formula & space group & system & method & result & experimental value \\
\hline
orthorhombic Cu5CsS3 & - & - & HSE06 & calculated min. direct gap 1.24 eV & band gap 1.41 eV (UV-vis diffuse reflectance) \\
Sn5Sb2Te8 & R-3m & - & HSE06 & calculated min. direct gap 0.37 eV & - \\
Pb2Cs3F11 & I4/mmm & - & HSE06 & calculated min. direct gap 5.27 eV & - \\
AuZnCsS2 & Cmme & - & r2SCAN+rVV10 & calculated min. direct gap 2.20 eV & - \\
Mg2SiS4 & R-3 & spin-paired calculation & r2SCANh & calculated min. direct gap 4.26 eV; volumetric mass density 1.97 g/cm^3 & - \\
KRbS & Pnma & - & HSE06 & calculated min. direct gap 3.41 eV & - \\
CsPS3 & C2221 & - & HSE06 & calculated min. direct gap 3.78 eV & - \\
BiGdRa2O6 & P63mc & - & r2SCAN & calculated min. direct gap 2.34 eV & - \\
TaNSe & Pmmn & - & r2SCAN+rVV10 & calculated min. direct gap 0.28 eV & - \\
SnAu2BaS4 & C2221 & - & HSEsol & calculated min. direct gap 1.89 eV; calculated energy gap including spin-orbit interaction 1.43 eV; volumetric mass density 6.45 g/cm^3; formation energy ΔEcp relative to the most competing phases -29 meV/atom & density 6.34 g/cm³ (orthorhombic, calculated from lattice parameters) \\
Be2CaAsP & Pnma & - & HSE06 & calculated min. direct gap 1.03 eV & - \\
Y3Si2O6Cl5 & C2/m & - & HSE06 & calculated min. direct gap 6.19 eV & - \\
Ag2SrSiS4 & I-42m & - & HSE06 & calculated min. direct gap 2.45 eV; volumetric mass density 4.30 g/cm^3; formation energy ΔEcp relative to the most competing phases -19 meV/atom & density 4.379 g/cm³ (tetragonal, X-ray density) \\
K2NiF4-type MnRb2F4 & - & - & HSE06 & calculated min. direct gap 5.04 eV & - \\
M-TaYO4 & - & - & r2SCAN & calculated min. direct gap 4.82 eV & optical gap 5.0 eV (single crystal, absorption edge from Tauc plots of polarized transmittance) \\
Pt(CN)2 & Cmmm & - & r2SCAN & calculated min. direct gap 3.02 eV & - \\